First-principles data

TaSn2 (I4/mcm, #140) by TPSS → volume 22.2 Å³ per atom; vs experiment: TaSn2 (Fddd): volume 22.04 Å³/atom (diffraction)
YInGaAlN4 (Pm, #6) by r2SCAN → volume 13.5 Å³ per atom
La2Co2GeSi (P4mm, #99) by N12 → formation energy -0.79 eV per atom
InAl2P2Sb (I-4m2) by PET-OMat-S (machine-learned potential) → elastic constant C44 42.37 GPa, Poisson's ratio (Hill average) 0.270, Vickers hardness (empirical estimate) 4.988 GPa, longitudinal speed of sound in a polycrystal 5.241 km/s, transverse speed of sound in a polycrystal 2.942 km/s, elastic Debye temperature 330.9 K
TaMoSi3C5 (R3m, #160) by PBEsol → volume 11.5 Å³ per atom
In2AlGaO6 (Cm, #8) by rVV10 → bulk modulus 73 GPa
RbCdIrBr4Cl2 (C2, #5) by PBEsol → volume 32.2 Å³ per atom
ZrTaNb (I4mm, #107) by PET-OMat-S (machine-learned potential) → bulk modulus 126 GPa
Zr2S (P6_3/mmc, #194), uniaxially strained by +1.5% along [0001] by r2SCAN → computed band gap 0.00 eV
AlSb (F-43m), -3.6% biaxial strain in the (001) plane by PET-MAD-S 1.6 (machine-learned potential) → lowest optical phonon at the zone centre (negative if imaginary) 317.6 cm⁻¹, mean lattice thermal conductivity at 300 K 45.87 W/(m K), lattice thermal conductivity across the c axis at 300 K 43.27 W/(m K), lattice thermal conductivity along the c axis at 300 K 51.07 W/(m K), mean lattice thermal conductivity at 300 K with a single isotope of each element 46.88 W/(m K); vs experiment: unstrained AlSb (F-43m): thermal conductivity 0.56 W/(cm K), thermal conductivity 0.57 W/(cm K), or 57 W/(m K) (300 K, lattice part); unstrained AlSb (zincblende, F-43m): thermal conductivity 57 W/(m K) (298 K)
Nb3Co (Fm-3m) by MACE-MPA-0 (machine-learned potential) → shear modulus (Hill average) 65.66 GPa, Young's modulus (Hill average) 179.0 GPa, elastic constant C11 312.6 GPa, elastic constant C12 171.0 GPa, elastic constant C44 62.44 GPa, Poisson's ratio (Hill average) 0.363
Ba3Sr4O7 (Immm, #71), uniaxially strained by -3.6% along [001] by PBEsol0+SOC → computed band gap 4.37 eV
CaLaPdGa (F-43m, #216) by PBEsol+SOC → density of states within about 0.2 eV of the Fermi level 0.748 states/eV per atom
beta-Ge3N4 (P63/m), +2.4% shear strain between [1-100] and [11-20] by r2SCAN → energy relative to the unstrained cell 1.728 meV/atom, shear stress 1.876 GPa
Sn2TeSe4S2 (C2, #5) by HSE06+D3(BJ) → hole mass (harmonic mean over directions) 0.457 m_e, shear modulus (Hill average) 21.23 GPa, Young's modulus (Hill average) 53.69 GPa, highest zone-centre vibration of the computed cell 306.0 cm⁻¹, energy of mixing from Sn2TeS6 and Sn2TeSe6 in the P-31m structure 3.636 meV/atom, Poisson's ratio (Hill average) 0.264
Mg3Zr (P-6m2) by PET-OMat-S (machine-learned potential) → formation energy 0.02 eV per atom